First-principles data

VO2(B) (C2/m), (001) surface, 18.5 Å film; PBE; work function Φ: 4.7 eV [observed: VO2 (P21/c): work function 4.81 eV]
D019 Ti3Sn (No. 194), (0001)-oriented surface, 7.0 Å thin film; PBEsol; work function Φ: 4.3 eV
NbWMo2S8 (No. 8), two-dimensional (2D) nanosheet, layer number N = 1; rev-vdW-DF2; work function Φ: 5.9 eV
TaNb3Mo2 (P-3m1), (11-20) surface, 6.8 Å film; PBEsol; work function Φ: 4.7 eV
L21 MnAu2Al, (110)-oriented surface, 6.7 Å thin film; PBEsol; work function Φ: 4.7 eV
indium(II) selenide (No. 58), (010)-oriented surface, 5.6 Å thin film; PBE; work function Φ: 4.7 eV [observed: InSe (R3m): work function 4.5 eV ((001) face, XPS secondary-electron cutoff)]
hexagonal MnCoGe, (11-20)-oriented surface, 4.1 Å thin film; PBEsol; work function Φ: 4.5 eV
CaSn (No. 63), (010)-oriented surface, 16.9 Å thin film; PBEsol; work function Φ: 2.6 eV